We ran r²SCAN on K4Al6O11 (R3) and found that its calculated band gap is 5.49 eV.
When CaLaAl2 (Amm2, No. 38) is calculated with r²SCAN, the energy of formation is -0.35 eV per atom.
We ran r²SCAN on SrAlSbTe4 (P63mc) and found that its volume is 35.6 Å³ per atom.
When cupric oxide (CuO) (P42/mmc, No. 131) is calculated with r²SCAN, the calculated band gap is 0.40 eV.
We ran an independent-particle absorption spectrum (r2SCAN+rVV10, shifted to HSE06's gap) on tetragonal BiOI (P4/nmm) (gap: HSE06, wavelength: 589, thickness: 500) and found that its calculated height of the onset of absorption above the band gap is 0.52 eV, its spread of the onset of absorption between polarisations is 0.37 eV, its absorption coefficient at 589 nm is 0.00 per μm, its limiting solar efficiency of a film 500 nm thick is 5.7 %, its refractive index at 589 nm is 2.85 and its birefringence at 589 nm is 0.292.
In experiments on InBr (Cmcm), the volume is 32.67 Å³/atom (diffraction). We ran PBE on indium(I) bromide (InBr) (Fm-3m, No. 225) and found that its volume is 37.6 Å³ per atom.
When lithium hexafluoroarsenate (LiAsF6) (Fm-3m, No. 225) is calculated with r²SCAN, the volume is 13.2 Å³ per atom.
When AcAuSn (P63mc, No. 186) is calculated with r2SCAN+rVV10, the energy of formation is -0.94 eV per atom.
When Li2O2 (P63/mmc) is measured, the volume is 8.37 Å³/atom (diffraction). When Li2O2 (P-62m) is calculated with r²SCAN, the volume is 8.0 Å³ per atom.
When Na2Pd4Pt3S8 (Immm, No. 71) is calculated with r2SCAN+rVV10, the density is 7.01 g/cm³, the energy above competing phases is 4 meV/atom and the cohesive energy is 4.34 eV/atom.
When NaMgH3 (Pnma) is calculated with PBE, the density is 1.49 g/cm³ and the cohesive energy is 2.09 eV/atom.
When Co3O5 (P-1) is calculated with r2SCAN+rVV10, the energy of formation is -1.28 eV per atom.
When α-manganese sulfate is calculated with r2SCAN+U, the calculated band gap is 4.85 eV.
We ran r²SCAN on Ag2MnTe2 (Cc, No. 9) and found that its net moment is 0.00 μB per atom.
We ran PBE on MgMnN2 (Fd-3m, No. 227) and found that its calculated band gap is 0.89 eV.
We ran HSE06 on Y2ICl2 (C2/m) and found that its calculated least direct gap is 1.21 eV.